Simulation summary

Calculations on SiGe in Cm (+2.4% [010] uniaxial strain) with DFT (PBEsol) yield a cell length a of 20.38 Å, a b of 4.027 Å, a lattice parameter c of 5.503 Å, a density of 3.846 g/cm3, an average distance from each atom to its closest neighbor of 2.385 Å and a shortest Ge nearest-neighbour distance of 2.400 Å. With MACE-MPA-0 (machine-learned potential), we obtain for FeSi-type OsSi in P213 (+1% biaxial strain in the (111) plane) (remark: without LO-TO splitting) an ω_max(Γ) of 473 1/cm. With DFT (r2SCAN), we obtain for FePtLiNi in Pmmm a theoretical band gap Eg of 0.0 eV. Calculations on A15 V3Sb in Pm-3n with rVV10 yield a D(E) averaged from about 0.2 eV below to about 0.2 eV above EF of 0.684 states/eV per atom. Calculations on CuPt-ordered Ga2AsSb with DFT (PBE) yield a density of 5.175 g/cm3, an average distance from each atom to its closest neighbor of 2.549 Å, a cell length a of 4.240 Å and a ⟨d⟩ from the Ga site to its 4 NNs of 2.598 Å. With DFT (LDA), we obtain for FePtPdNi in Pmmm (+1.5% (010) biaxial strain, out-of-plane dimension fixed) a net spin moment of 1.1 μ_B/atom. Calculations on TaSiCSn in Pmm2 (-0.8% biaxial strain parallel to (001)) with DFT (PBE) yield a D(E) averaged from about 0.2 eV below to about 0.2 eV above EF of 0.510 states/eV per atom, a ⟨vF⟩ of 4.014 10⁵ m/s and a ⟨σ∥⟩ (tension positive) of -1.823 GPa. With PET-OMat-S (machine-learned potential), we obtain for PtCo2Si3 in P4/mmm a minimum optical phonon frequency ω_min at the Γ point (imaginary modes negative) of -68.51 1/cm. Calculations on Cs2SiF6 in Fm-3m (+1% [111] uniaxial strain) with DFT (PBEsol) yield a cell length a of 8.862 Å, a density of 3.893 g/cm3, an average distance from each atom to its closest neighbor of 2.031 Å, a shortest F nearest-neighbour distance of 1.708 Å, a longest F bond length in the first coordination shell of 1.708 Å and an avg. transverse strain εT of -0.318 %. As measured, unstrained Cs2SiF6 (Fm-3m) has a = 8.919 Å (298 K, powder X-ray diffractometer). Calculations on BaCa3 in Fm-3m with DFT (PBE) yield a modulus of rigidity (Hill average) of 8.77 GPa, an aggregate Young's modulus Y (VRH) of 22.37 GPa, a C11 of 21.68 GPa, a C12 of 14.15 GPa, a C44 of 15.27 GPa and a Poisson's ratio (Hill) of 0.276. With DFT (LDA), we obtain for InGa2AlO6 in Cm (-3% [100] uniaxial strain) an effective mass of electrons of 0.24 mₑ. Calculations on Ga2NP in P3m1 (-1% biaxial strain parallel to (0001)) with DFT (PBE) yield a D(E) averaged from about 0.2 eV below to about 0.2 eV above EF of 0.086 states/eV per atom, a strain energy of 2.198 meV/atom and a ⟨σ∥⟩ (tension positive) of -2.228 GPa.